LaPt2Al (R-3m) by GGA-PBEsol => elastic constant C13 84.36 GPa, elastic constant C33 134.1 GPa, elastic constant C44 30.64 GPa, Poisson's ratio (Hill average) 0.347, longitudinal speed of sound in a polycrystal 3.776 km/s, transverse speed of sound in a polycrystal 1.826 km/s
anti-CdCl2-type Y2C, +1.6% biaxial strain in the (0001) plane by BEEF-vdW => volume 23.5 Å³/atom; vs experiment: unstrained Y2C (R-3m): volume = 22.71 Å³/atom (diffraction)
Zn3PBrI2 (#6) by MACE-MPA-0+D3(BJ) (machine-learned potential) => lowest optical phonon at the zone centre (negative if imaginary) 41.80 cm⁻¹
ZnLi3 (#123) by HSE (remark: doubtful: it relaxed to a cell whose proportions differ from the given one's by over 8%) => volume 17.5 Å³/atom
In2Al5P3Bi4 (#160) by LDA => energy of formation -0.05 eV/atom
GeF4 (#217), at 6 GPa by HSE06+D3 => lowest optical phonon at the zone centre (negative if imaginary) 159.1 cm⁻¹
Hg2CdMgTe4 (#121) by HSE => calculated band gap 1.05 eV
RbHgBiCl6 (P312) by HSE => calculated band gap 4.07 eV
BeCdSeTe (Pmm2), +0.5% uniaxial strain along [001] by rMS-RPBEl => energy relative to the unstrained cell 0.071 meV/atom, uniaxial stress, positive in tension 0.271 GPa
Pd2In (R3m) by LDA (VWN) => density of states within about 0.2 eV of the Fermi level 0.504 states/eV per atom
InHf2C (#166) by r²SCAN => density 11.43 g/cm³, mean distance to the nearest neighbour 2.484 Å, lattice constant a 3.314 Å, lattice constant c 22.18 Å, mean distance from the Hf site to its 3 nearest neighbours 2.268 Å; vs experiment: InHf2C (P63/mmc): density = 11.57 g/cm³ (theoretical density from lattice parameters)
RbNaTa2O6 (Fm-3m) by MGGAC => mean electron mass 0.43 m_e